Task: estimate the GGA-PBEsol result for Nb4C3Hf (space group P63/mmc).
Answer: a 3.123 Å, c lattice constant 25.37 Å, ρ_calc 9.085 g cm⁻³, mean NN distance 2.302 Å, shortest center-to-vertex distance in the Nb coordination polyhedron 2.156 Å and longest Nb–X distance (X = first-shell neighbor) 2.234 Å

Q: What does MACE-MPA-0 (machine-learned potential) give for EuBi2O4I (space group P4/mmm)?
A: The cell volume per atom is 19.4 Å^3/atom.
Measurements on it find a volume of 18.52 Å³/atom (diffraction).

Task: estimate the DFT-LDA result for hexagonal BaSe3V (space group P63/mmc) (no spin).
Answer: density of states N(E) averaged over approximately E_F ± 0.2 eV 1.100 states/eV per atom

Q: What does DFT-LDA give for monoclinic CSi3 (space group Pm)?
A: The density of states N(E) averaged over approximately E_F ± 0.4 eV is 0.164 states/eV per atom.